Simulation summary

With r²SCAN+DMFT at 600 K, paramagnetic, we obtain for NaV2O5 [Pmmn] a DMFT band gap in the paramagnetic phase of 0.0 eV. Measurements on NaV2O5 (Pmmn) find an optical gap of 0.9 eV (single crystal, 300 K, ellipsometry).